B2 RhAl (space group Pm-3m) was studied in MACE-MPA-0 (machine-learned potential) (remark: without LO-TO splitting), where its highest phonon wavenumber at q = 0 (without LO–TO splitting) equals 262 1/cm.

Within PET-OMat-S (machine-learned potential), L10 NiFe (space group P4/mmm) (biaxially strained by -1.5% in the (001) plane) (remark: without LO-TO splitting) is found to have a highest phonon wavenumber at q = 0 (without LO–TO splitting) of 289 1/cm.

Within SevenNet-l3i5 (machine-learned potential), Cd5Zn2O7 (space group C2/m) (remark: without LO-TO splitting) is found to have a highest phonon wavenumber at q = 0 (without LO–TO splitting) of 437 1/cm.

Within PBE, β-NiZn (space group Pm-3m) (remark: without LO-TO splitting) is found to have a highest phonon wavenumber at q = 0 (without LO–TO splitting) of 236 1/cm.

AgIn (space group C2/m) was studied in revPBE (remark: without LO-TO splitting), where its highest phonon wavenumber at q = 0 (without LO–TO splitting) equals 147 1/cm.

Measurements on ZnTe (F-43m) find a highest zone-centre phonon of 177 cm⁻¹ (zinc blende, single crystal, 300 K, off-resonance Raman). zincblende zinc telluride was studied in rSCAN (remark: without LO-TO splitting), where its highest phonon wavenumber at q = 0 (without LO–TO splitting) equals 178 1/cm.

Within PET-MAD-S 1.6+D3(BJ) (machine-learned potential), arsenic trisulfide (As2S3) (space group R-3m) (remark: without LO-TO splitting) is found to have a highest phonon wavenumber at q = 0 (without LO–TO splitting) of 340 1/cm.

Within LDA, a sheet of MoS2 (+3% biaxial strain in its plane) (remark: without LO-TO splitting) is found to have a highest phonon wavenumber at q = 0 (without LO–TO splitting) of 463 1/cm.

As measured, NbC (Fm-3m) has a zone-centre TO phonon of 17 THz (zone-centre optical mode, TO and LO not distinguished). Within LAK, rock-salt NbC (space group Fm-3m) (remark: without LO-TO splitting) is found to have a highest phonon wavenumber at q = 0 (without LO–TO splitting) of 492 1/cm.

Within PBE, CaMgSeTe (space group R3m) (remark: without LO-TO splitting) is found to have a highest phonon wavenumber at q = 0 (without LO–TO splitting) of 257 1/cm.

TaV4Mo (space group F-43m) was studied in PET-OMAD-S (machine-learned potential) (remark: without LO-TO splitting), where its highest phonon wavenumber at q = 0 (without LO–TO splitting) equals 418 1/cm.

CdHgZnTe3 (space group P3m1) was studied in PBEsol (remark: without LO-TO splitting), where its highest phonon wavenumber at q = 0 (without LO–TO splitting) equals 179 1/cm.

Within SevenNet-0 (machine-learned potential), cubic antiperovskite Ca3NP (remark: without LO-TO splitting) is found to have a highest phonon wavenumber at q = 0 (without LO–TO splitting) of 364 1/cm.

potassium chromate (K2CrO4) (space group Cmcm) was studied in PBEsol (remark: without LO-TO splitting), where its highest phonon wavenumber at q = 0 (without LO–TO splitting) equals 950 1/cm.

Li3AgCl4 (space group R-3m) was studied in SevenNet-l3i5+D3(BJ) (machine-learned potential) (remark: without LO-TO splitting), where its highest phonon wavenumber at q = 0 (without LO–TO splitting) equals 404 1/cm.

Within AM05, Cu3In2AlO6 (space group C2/m) (remark: without LO-TO splitting) is found to have a highest phonon wavenumber at q = 0 (without LO–TO splitting) of 686 1/cm.

Within PET-OMat-S (machine-learned potential), ordered Sn0.5Ge0.5Si2N4 (space group Pm) (remark: without LO-TO splitting) is found to have a highest phonon wavenumber at q = 0 (without LO–TO splitting) of 1046 1/cm.

ThPb3 (space group Pm-3m) was studied in SevenNet-0 (machine-learned potential) (remark: without LO-TO splitting), where its highest phonon wavenumber at q = 0 (without LO–TO splitting) equals 73 1/cm.

Experiment gives CuO (monoclinic tenorite, C2/c) at ambient pressure a highest zone-centre phonon of 633.5 cm⁻¹ (powder, in situ Raman). cupric oxide (CuO) (space group Fm-3m) (external pressure of 4 GPa) was studied in PBE (remark: without LO-TO splitting), where its highest phonon wavenumber at q = 0 (without LO–TO splitting) equals 367 1/cm.

rocksalt hafnium nitride (space group Fm-3m) was studied in PBEsol (remark: without LO-TO splitting), where its highest phonon wavenumber at q = 0 (without LO–TO splitting) equals 513 1/cm.

Within MACE-MPA-0 (machine-learned potential), RbLiTaNbO6 (space group R3m) (remark: without LO-TO splitting) is found to have a highest phonon wavenumber at q = 0 (without LO–TO splitting) of 870 1/cm.

Within PET-OMat-S (machine-learned potential), Co2PtNiSi4 (space group Pm) (remark: without LO-TO splitting) is found to have a highest phonon wavenumber at q = 0 (without LO–TO splitting) of 432 1/cm.

Experimentally, LuVO4 (I41/amd) has a highest zone-centre phonon of 901 cm⁻¹ (Raman). Within r2SCAN, zircon lutetium orthovanadate (remark: without LO-TO splitting) is found to have a highest phonon wavenumber at q = 0 (without LO–TO splitting) of 922 1/cm.

Within PET-OMat-S+D3(BJ) (machine-learned potential), ordered Cd0.5Hg0.5Te (space group P3m1) (biaxially strained by +2% in the (0001) plane) (remark: without LO-TO splitting) is found to have a highest phonon wavenumber at q = 0 (without LO–TO splitting) of 140 1/cm.

Within PBE, CoPt (space group Pm-3m) (remark: without LO-TO splitting) is found to have a highest phonon wavenumber at q = 0 (without LO–TO splitting) of 195 1/cm.

ZrTaSi2 (space group Pmmm) was studied in MACE-MPA-0 (machine-learned potential) (remark: without LO-TO splitting), where its highest phonon wavenumber at q = 0 (without LO–TO splitting) equals 351 1/cm.

Within r²SCAN+D3(BJ)-ATM, In5AlSb4As2 (space group Cm) (remark: without LO-TO splitting) is found to have a highest phonon wavenumber at q = 0 (without LO–TO splitting) of 307 1/cm.

Experiment gives unstrained PbTiO3 (tetragonal, P4mm) a highest zone-centre phonon of 794 cm⁻¹ (single crystal, A1(LO3) mode, Raman). Within PBEsol, tetragonal perovskite lead titanate (biaxially strained by -1.5% in the (100) plane) (remark: without LO-TO splitting) is found to have a highest phonon wavenumber at q = 0 (without LO–TO splitting) of 643 1/cm.

Mg3Zr2O7 (space group I4/mmm) was studied in rigid-ion Morse (force field) (remark: without LO-TO splitting), where its highest phonon wavenumber at q = 0 (without LO–TO splitting) equals 946 1/cm.

Within PBE, ordered PbZr0.5Ti0.5O3 (space group R3m) (remark: without LO-TO splitting) is found to have a highest phonon wavenumber at q = 0 (without LO–TO splitting) of 766 1/cm.

Measurements on unstrained SiO2 (P3221) find a highest zone-centre phonon of 1157 cm⁻¹ (1.5 K, infrared reflectivity fit). Within PBEsol, α-quartz silica (biaxially strained by +2.4% in the (0001) plane) (remark: without LO-TO splitting) is found to have a highest phonon wavenumber at q = 0 (without LO–TO splitting) of 1148 1/cm.

Fe2CoPd (space group P4/mmm) was studied in LDA (remark: without LO-TO splitting), where its highest phonon wavenumber at q = 0 (without LO–TO splitting) equals 290 1/cm.